First-principles data

orthorhombic W2NbVTe8 (Imm2) / rVV10 / computed band gap 0.00 eV
In2AlN3 (P3m1), -2% biaxial strain in the (0001) plane / r²SCAN / cell length a 3.313 Å / unit-cell edge length c 8.480 Å / ρ 6.151 g cm⁻³ / mean NN distance 2.002 Å / minimum first-shell distance around N 1.852 Å / distance from nitrogen to the furthest atom in its first coordination sphere 2.181 Å
Al2SSe2 (I41md) / r²SCAN (remark: doubtful: two programs disagree under PBEsol) / mean NN distance 2.290 Å
inverse Heusler Mn2RuSn (F-43m), ε_biax = -1.5% in the (111) plane / r²SCAN / net magnetization 2.00 μB/atom
cubic HfNbV4 (F-43m) / HSE06 / average volume per atom 15.3 Å³ per atom
WAlO4 (Cmmm), -1% biaxial strain in the (001) plane / r²SCAN / average volume per atom 9.8 Å³ per atom; vs experimental value: unstrained WAlO4 (C2/m): volume 9.78 Å³/atom (diffraction)
tetragonal CdGa2SnAs4 (I-42m) / LDA (remark: doubtful: it includes the strain energy of another functional's geometry) / formation energy from the elements -0.18 eV/atom
In3BN2P2 (P-4m2), +1.5% biaxial strain in the (001) plane / r²SCAN (remark: without LO-TO splitting) / ω_max(Γ) 635 cm^-1